{"formula": "Co2SiGe", "sg": "Cm", "case": "-1.6% uniaxial strain along [001]", "xc": "DFT (PBEsol)", "average volume per atom [Å³/atom]": 12.1}
{"formula": "NiAl2S4", "sg": "C2/m", "xc": "r2SCAN meta-GGA", "average volume per atom [Å³/atom]": 16.6}
{"formula": "Mo3RuCN", "sg": "Imm2", "case": "-0.5% uniaxial strain along [100]", "xc": "DFT (PBEsol)", "average volume per atom [Å³/atom]": 11.8}
{"formula": "CaSn3Zn2O6", "sg": "Cmm2", "xc": "r²SCAN+D3(BJ)", "average volume per atom [Å³/atom]": 17.2}
{"formula": "Fe3PtPd2Ni2", "sg": "Amm2", "case": "-0.5% biaxial strain in the (010) plane", "xc": "DFT (PBEsol)", "average volume per atom [Å³/atom]": 12.5}
{"formula": "SrZnSi", "sg": "P-6m2", "xc": "HISS", "average volume per atom [Å³/atom]": 24.1}
{"formula": "Sc3RhRu2Ge3", "sg": "Amm2", "xc": "r2SCAN meta-GGA", "average volume per atom [Å³/atom]": 16.3}
{"formula": "B6NP4As", "sg": "P3m1", "xc": "DFT (PBEsol)", "average volume per atom [Å³/atom]": 11.0}
{"formula": "LaCoIn4", "sg": "Cmcm", "xc": "DFT (PBEsol)", "average volume per atom [Å³/atom]": 22.1}
{"formula": "wurtzite AlAs", "sg": "P63mc", "xc": "rSCAN", "average volume per atom [Å³/atom]": 22.9, "lab value": "AlAs (F-43m): volume = 22.67 Å³/atom (diffraction)"}
{"formula": "PdAl", "sg": "Cmcm", "xc": "PET-MAD-S 1.6 (machine-learned potential)", "average volume per atom [Å³/atom]": 14.9}
{"formula": "RuCo2CuRh2Al6", "sg": "Pmm2", "xc": "r2SCAN meta-GGA", "average volume per atom [Å³/atom]": 12.6}